First-principles data

ScAlO3 (scandium aluminate) [Pmn21] | DFT-PBEsol | computed smallest direct gap 3.494 eV
Mg2SnSiAs4 [I-4] | DFT-HSE06 | computed smallest direct gap 1.866 eV | hole mass (harmonic mean over directions) 0.294 m_e
BeCdGe2As4 [I-4], on the lattice of BeCdSi2As4 | WC | computed smallest direct gap 0.519 eV
double perovskite Ba2ScSbO6, +0.75% (001) biaxial strain | DFT-r2SCAN | computed smallest direct gap 4.147 eV; vs observed: unstrained Ba2ScSbO6 (Fm-3m): band gap = 4.2 eV (powder, diffuse reflectance)
MgHgSn2P4 [I-4], ε = +1.6% along [001], all other strain components zero | DD-RSH-CAM | computed smallest direct gap 1.180 eV
InGa3N4 [P-4m2], ε = +2.25% along [100], all other strain components zero | DFT-HSE06 | computed smallest direct gap 1.848 eV; vs observed: InGa3N4 (alloy, P63mc): band gap = 2.55 eV (film, 105 nm, 295 K, optical transmission)
MgCdZnTe3 [R3m] | DFT-HSE06 | computed smallest direct gap 1.959 eV
Si3GeC6 [Cm], +1.5% (100) biaxial strain | DFT-PBEsol | computed smallest direct gap 0.866 eV
MgZn2O3 [I4/mmm], +0.8% (001) biaxial strain | DFT-HSE06 | computed smallest direct gap 4.351 eV; vs observed: MgZn2O3 (alloy, P63mc): band gap = 3.99 eV (film, optical transmission)
rutile tin dioxide, under uniaxial strain of -3% in the [110] direction | DFT-HSE06 | computed smallest direct gap 2.976 eV; vs observed: SnO2 (P42/mnm): band gap = 3.7 eV (n-type)
Ba2Ca2IBr7 [Cm] | DD-r²SCANH | computed smallest direct gap 6.418 eV
Cu2ZnSiS2Se2 [Fmm2] | DFT-HSE06 | computed smallest direct gap 1.988 eV
SrCaTe2 [P4/mmm] | DFT-PBEsol | computed smallest direct gap 1.454 eV
SrPtO3 [Imma] | GW (G₀W₀@r²SCAN) | computed smallest direct gap 1.034 eV
GeSi9 [R3m] | TASK | computed smallest direct gap 2.236 eV
CsBeAs [P-6m2] | DFT-HSE06 | computed smallest direct gap 1.619 eV
Cd2SCl2 [P-3m1] | CAM-B3LYP | computed smallest direct gap 5.864 eV
CaSnO3 [R-3], -1% uniaxial strain along [11-20] | DFT-HSE06 | computed smallest direct gap 5.157 eV | energy relative to the unstrained cell 0.733 meV/atom | uniaxial stress, positive in tension -1.743 GPa
Mg2CdZn2Se5 [I-4m2] | DFT-r2SCAN | computed smallest direct gap 2.129 eV
Al2PSb [Pmc21] | DFT-HSE06 | computed smallest direct gap 1.474 eV
Li2SiSe3 [Cc], lattice fixed to that of Li2SiS3 | DFT-r2SCAN | computed smallest direct gap 2.794 eV
InAlO3 [R-3] | DFT-r2SCAN | computed smallest direct gap 3.537 eV
TaAsO5 [P4/nmm], -3.6% uniaxial strain along [110] | DSH | computed smallest direct gap 7.543 eV
GeS2 (germanium disulfide) [Fdd2], under uniaxial strain of -0.8% in the [010] direction | HSE12s | computed smallest direct gap 3.708 eV | energy relative to the unstrained cell 0.321 meV/atom | uniaxial stress, positive in tension -0.452 GPa